DFT results

CuF₆O₂ (P-1), P = 1 GPa; rVV10; lowest optical-branch frequency at the BZ center (negative for an imaginary mode): 55.78 1/cm
Ga2Te3 (I41md), -0.75% biaxial strain in the (001) plane; rev-vdW-DF2; strain energy: 0.842 meV/atom; average in-plane stress (tensile positive): -0.456 GPa
MgPd₂Pt (P4/mmm), (001)-plane biaxial strain: -1%; DFT-PBEsol (remark: without LO-TO splitting); highest-frequency Γ mode without LO–TO splitting: 279 1/cm
CsZn2GaSe4 (I222); DFT (LDA) (remark: without LO-TO splitting); highest-frequency Γ mode without LO–TO splitting: 340 1/cm
Bi₂O₆SrZr (R-3); DFT-PBEsol; lowest optical-branch frequency at the BZ center (negative for an imaginary mode): 77.90 1/cm; mean electronic dielectric constant ε_∞: 5.231; n_avg (long-wavelength limit, mean over directions): 2.287; extraordinary minus ordinary refractive index: -0.018
Cu₂P₂Y (P-3m1); LDA (VWN)+SOC; average DOS within approximately ±0.2 eV of the Fermi level: 0.472 states/eV per atom
MoS₆V₂ (R-3); DFT (LDA); average volume per atom: 16 Å³ per atom
Ca2Ta2O7 (Fd-3m); DFT-PBEsol; formation enthalpy: -3.1 eV atom⁻¹
CGe₂Pb₃Si₂ (Cm); HISS; average DOS within approximately ±0.4 eV of the Fermi level: 0.039 states/eV per atom; ΔH_mix relative to CGe₂Si₅ (I-42m) and CGe₂Pb₅ (I-42m): 146.7 meV/atom
BC₄CuN₄ (P-43m); HSEsol; calculated lowest direct band-gap energy E_dir: 5.029 eV
Ag₂Cl₄Pb (C2/m); GFN1-xTB (tight binding); Debye temperature (elastic): 138.7 K
MoW₃ (Immm), (010)-plane biaxial strain: +1%; SCAN+rVV10; average DOS within approximately ±0.2 eV of the Fermi level: 0.451 states/eV per atom; average Fermi velocity: 7.747 10⁵ m/s; strain energy: 4.844 meV/atom; average in-plane stress (tensile positive): 5.200 GPa
AlMoNb₂W₂ (C2/m); SG4; average DOS within approximately ±0.4 eV of the Fermi level: 0.757 states/eV per atom; ΔH_mix relative to AlNb₂Mo₃ (Cmmm) and AlNb₂W₃ (Cmmm): 10.19 meV/atom
CdSiP2 (I-42d); MS1; average volume per atom: 21 Å³ per atom
K3TaS4 (P-43m); DFT-r2SCAN; average volume per atom: 59 Å³ per atom [experimental value: K3TaS4 (Pnma): volume 29.71 Å³/atom (293 K, diffraction)]
TiRu2CN2 (P-3m1); PET-OMAD-S (machine-learned potential); elastic stiffness constant C44: 90.44 GPa; Poisson's ratio (Voigt–Reuss–Hill average): 0.321; longitudinal wave speed c_L in a polycrystal: 7.076 km s⁻¹; isotropic aggregate V_S: 3.634 km s⁻¹; Debye temperature (elastic): 570.8 K
Fe2Ni3Ag (P4/mmm); DFT-PBEsol; average DOS within approximately ±0.2 eV of the Fermi level: 0.781 states/eV per atom; spin polarisation in the vicinity of the Fermi level: -53.89 %; arithmetic mean of the Voigt and Reuss shear moduli: 76.35 GPa; Young's modulus E in the Hill approximation: 202.2 GPa; elastic stiffness constant C11: 331.8 GPa; elastic stiffness constant C12: 88.93 GPa
Ba₂F₂Te₂Zn (P-4m2); PBE0; lowest optical-branch frequency at the BZ center (negative for an imaginary mode): 61.58 1/cm
Sr3ZnO4 (Cmmm); DFT-r2SCAN; average volume per atom: 16 Å³ per atom
Cd₅S₃SeTe₂Zn (Cm), -3% (010) biaxial strain, out-of-plane dimension fixed; DFT-PBEsol; calculated lowest direct band-gap energy E_dir: 0.643 eV
AlGa₃InP₅ (R3m); DFT-HSE06; calculated energy band gap: 2.0 eV
CuO₃Si (Pmma), (001)-plane biaxial strain: +0.5%; r2SCAN-L (remark: not the ground state); net magnetic moment μ: 0.2 μB/atom
PtS₄Sn (P-3m1); rev-vdW-DF2; hole eff. mass (directional harmonic avg.): 1.217 m_0; arithmetic mean of the Voigt and Reuss shear moduli: 26.50 GPa; Young's modulus E in the Hill approximation: 65.63 GPa; elastic stiffness constant C11: 156.8 GPa; elastic stiffness constant C12: 44.98 GPa
Hf₂N₂TiZr (Amm2); HISS; average DOS within approximately ±0.4 eV of the Fermi level: 0.321 states/eV per atom
Bi7Sb (R3m); MACE-MPA-0 (machine-learned potential); average volume per atom: 37 Å³ per atom
CuHfPdPt (I-4m2), (001)-plane biaxial strain: +2.4%; optB88-vdW; average volume per atom: 16 Å³ per atom
TiCd2Sn (P4/mmm); r2SCAN-L; average volume per atom: 20 Å³ per atom
GaInNa₂S₄ (I-4); DFT-r2SCAN; average volume per atom: 25 Å³ per atom
Zn3Sc2Os (P4/mmm); DFT-PBEsol; average volume per atom: 16 Å³ per atom
Nb (Fddd), P = 9 GPa; DFT-PBEsol; lowest optical-branch frequency at the BZ center (negative for an imaginary mode): 17.35 1/cm
O₄Sn₃Zn (Pmm2); rVV10; lowest optical-branch frequency at the BZ center (negative for an imaginary mode): 63.82 1/cm
CdK₂S₄Sn (C2), uniaxial ε_[010] = +1.6%, ε_⊥ = 0; RS-DDH; calculated energy band gap: 3.6 eV [experimental value: unstrained CdK2S4Sn (monoclinic): band gap 2.2 eV]